Simulation summary

Crystal  Symmetry  Theory  Result  experimental value
pyrite FeS2  Pa-3  DFT (r2SCAN)  polycrystalline elastic modulus E 328 GPa; isotropic Poisson's ratio 0.132; elastic modulus C11 399 GPa; elastic modulus C12 22.6 GPa; elastic modulus C13 22.6 GPa; elastic modulus C33 399 GPa  Young's modulus = 299.9 GPa (pyrite), Poisson's ratio = 0.15 (pyrite, isotropic polycrystalline average), C11 = 381.8 GPa (pyrite, single crystal, 298 K), C12 = 32 GPa (single crystal, x-ray thermal diffuse scattering)
MnGeAs₂  I4̄2d  vdW-DF3-opt2  cell volume per atom 23.1 Å³/atom  -
Cu2CdSiS4  Pmn21  vdW-DF-cx  cell volume per atom 18.9 Å³/atom  volume = 19.24 Å³/atom (diffraction)
Cs3As  P63cm  DFT (PBE)  cell parameter a 11.065 Å; length of lattice vector c 11.408 Å  a = 10.783, c = 11.147 Å (single crystal, 293 K, single-crystal X-ray diffraction)